Calculations on a niobium-on-molybdenum substitution in TiMoC2 (space group R-3m, No. 166) (1 in 7) with PET-OMAD-S (machine-learned potential) yield a substitution energy of -1.2 eV.
Calculations on HfNi3Ge2(10-10) (space group P6_3/mmc, No. 194) (7.0 Å film) with GAM (remark: doubtful: it includes the strain energy of another functional's geometry) yield a surface formation energy of 1.9 J m-2.
With HISS+SOC, we obtain for Ca2MgWO6(010) (space group P2_1/c, No. 14) (5.6 Å film) a VBM depth below vacuum of 6.5 eV.
With r²SCAN+SOC, we obtain for a sodium-on-lanthanum substitution in T′-La2CuO4 (space group I4/mmm, No. 139) (1 in 10) (remark: doubtful: it includes the strain energy of another functional's geometry) a substitution energy of 9.1 eV.
With PBEsol, we obtain for Mg2Zn2SnSiO8 (space group C2/m, No. 12) (remark: doubtful) a hole effective mass mh* harmonically averaged over directions of 1.463 m₀.
Calculations on HfGeS (space group P4/nmm) with r²SCAN yield a unit cell dimension a of 3.617 Å and a cell parameter along the c axis of 7.966 Å. In the lab, HfGeS (P4/nmm) shows a = 3.61, c = 7.94 Å (diffraction).
Calculations on NbMoPt4(110) (space group Pmmm, No. 47) (4.5 Å film) with WC yield a DOS within ~0.2 eV of EF of 0.725 states/eV per atom.
Calculations on Tl4ZrTe4 (space group C2/m) with M06-SX yield a computed largest spacing between adjacent energy levels near the Fermi level of 1.145 eV and a computed HOMO-LUMO gap of 1.145 eV.
Calculations on a gallium-on-indium substitution in InAl2As3 (space group Pmn2_1, No. 31) (1 in 4) with HSE06 yield a substitution energy of -0.2 eV.
With r²SCAN, we obtain for a phosphorus-on-sulfur substitution in FeSeS (space group P2_1/c, No. 14) (1 in 8) a total magnetic moment per cell of 1 μ_B and a largest on-site spin moment of 0.599 μ_B.
Calculations on LaMn3Ge2(10-10) (space group P6_3/mmc, No. 194) (10.5 Å film) with HSE06 yield a DOS within ~0.2 eV of EF of 0.374 states/eV per atom, a near-EF spin polarization of -4.51 % and a largest on-site spin moment of 4.293 μ_B.
With optB88-vdW, we obtain for a neutral Sc interstitial in ScAsTe (space group P4/nmm) (24-atom cell, from the pure elements) (remark: doubtful: it includes the strain energy of another functional's geometry) an E_f of 0.5 eV.
With vdW-DF3-opt1, we obtain for a niobium-on-antimony substitution in famatinite-type Cu3SbSe4 (1 in 4) (remark: doubtful: it includes the strain energy of another functional's geometry) a substitution energy of -1.1 eV.
Calculations on CaTiO3(10-11) (space group R-3, No. 148) (8.7 Å film) with r²SCAN yield an E_vac − E_CBM of 1.1 eV.
Calculations on a neutral manganese-site vacancy in Cu2MnSbS4 (space group I-42m, No. 121) (32-atom cell, from the pure elements) with PBEsol yield an E_f of 1.1 eV.
With PET-OMat-S (machine-learned potential), we obtain for ordered RhAs0.5Sb0.5 (space group P2_1/c, No. 14) a lowest optical-branch frequency at the BZ center (negative for an imaginary mode) of 60.82 cm^-1.